Computed values

Experiment gives ZrS2 (P-3m1) a formation enthalpy of -576.9 kJ/mol, or -1.993 eV per atom (at 298 K).
Task: estimate the PET-OMat-S (machine-learned potential) result for ZrS2 (zirconium(IV) sulfide) (space group #14).
Answer: formation energy per atom -1.50 eV atom⁻¹

Q: What does DFT (PBE) give for the (100) surface plane of VMnP (space group #129) (6.9 Å thin film) (remark: doubtful)?
A: The net spin moment is 0.50 μB per atom.

Task: estimate the PET-OMat-S (machine-learned potential) result for the (11-20) surface plane of CuPt-ordered Ga2PAs (space group #160) (5.9 Å thin film).
Answer: γ_surf 0.66 J/m^2

Q: What does BLYP give for the (11-20) surface of MgAg (space group R-3m) (7.5 Å film)?
A: The E_vac − EF is 2.98 eV.

Task: estimate the r2SCAN+D3(BJ) result for the neutral Sb vacancy (site 2 of 2) in Sb6Se2Te7 (space group #12) (30-site supercell, all Δμ = 0 relative to the elemental phases).
Answer: E_f 1.52 eV

Q: What does LAK give for the (110) surface of RbCl (space group Pm-3m) (13.7 Å film)?
A: The ionisation energy is 5.87 eV.

Q: What does DFT (LDA) give for the (100) surface plane of BaCoNiAs2 (space group #119) (5.9 Å thin film)?
A: The theoretical band gap is 0.00 eV.

Task: estimate the DFT (PBE) result for the neutral O vacancy in rutile rhodium(IV) oxide (24-atom supercell).
Answer: average DOS within approximately ±0.4 eV of the Fermi level 0.630 states/eV per atom